DFT results

Co$_{2}$ZrSi$_{2}$ (I4/mmm), -1.5% [001] uniaxial strain by r2SCAN meta-GGA → DOS within ~0.2 eV of E$_{F}$ 0.462 states/eV per atom
Mg2Zn2Si4P3N5 (P1), -2% uniaxial strain along [100] by DFT (PBE) → lattice constant a 5.252 Å, b-axis lattice constant 6.029 Å, cell length c 6.947 Å, volumetric mass density 3.434 g/cm3, average nearest-neighbor distance 1.940 Å, smallest first-neighbour distance of phosphorus 2.218 Å
Ca$_{3}$Cu$_{8}$ (Im$\bar{3}$m) by r2SCAN meta-GGA → V/N 17 A^3/atom
NbSeS (P-6m2) by PBE+D3(BJ) → V/N 20 A^3/atom
TaNb$_{2}$N$_{3}$ (Pmn2$_{1}$), (001)-plane biaxial strain: +0.8% by PET-OMAD-S (machine-learned potential) → V/N 11 A^3/atom
arsenopyrite FeAsS, (100)-plane biaxial strain: -4.5% by DFT (PBE) (remark: doubtful) → low-frequency dielectric constant 35
CoCu3 (R-3m) by PET-OMat-S (machine-learned potential) (remark: without LO-TO splitting) → ω$_{max}$(Γ) 262 1/cm
face-centered cubic Zr by revTPSS → DOS within ~0.2 eV of E$_{F}$ 1.441 states/eV per atom, mean carrier speed at the Fermi energy 4.951 10⁵ m/s, ΔE relative to P6/mmm 43.37 meV per atom
InAlAsSb (R3m), -0.5% uniaxial strain along [0001] by DFT (PBE) (remark: without LO-TO splitting) → ω$_{max}$(Γ) 332 1/cm
AlSe, 2D sheet, uniaxial strain of +0.75% parallel to the shortest primitive vector by DFT-LDA → VBM depth below vacuum 5.2 eV
SrGaGeH (P3m1) by DFT (PBEsol) → elastic-constant Debye temperature T$_{D}$ 356.4 K
CuGaS$_{2}$ (Amm2) by r2SCAN meta-GGA → volumetric mass density 4.369 g/cm3, average nearest-neighbor distance 2.269 Å, lattice constant a 7.522 Å, b-axis lattice constant 7.517 Å, cell length c 10.62 Å [experimental value: CuGaS2 (chalcopyrite, I-42d): density 4.35 g/cm³]
Hf3Sn3N8 (R3) by DFT (PBEsol) (remark: without LO-TO splitting) → ω$_{max}$(Γ) 781 1/cm
ordered Cd$_{0.25}$Zn$_{0.75}$S$_{0.5}$Te$_{0.5}$ (Cmm2), (010)-plane biaxial strain: -1% by PET-MAD-S 1.6 (machine-learned potential) → V/N 25 A^3/atom
low cristobalite (SiO$_{2}$), P = 10 GPa by DFT (PBEsol) → computed direct band gap 5.724 eV [experimental value: SiO2 (P42/mnm) at ambient pressure: optical gap 8.75 eV (single crystal, 290 K, optical absorption threshold)]
NiAuAg$_{6}$In$_{4}$ (Cm) by PET-OMat-S (machine-learned potential) → ΔE$_{f}$ 0.0 eV atom⁻¹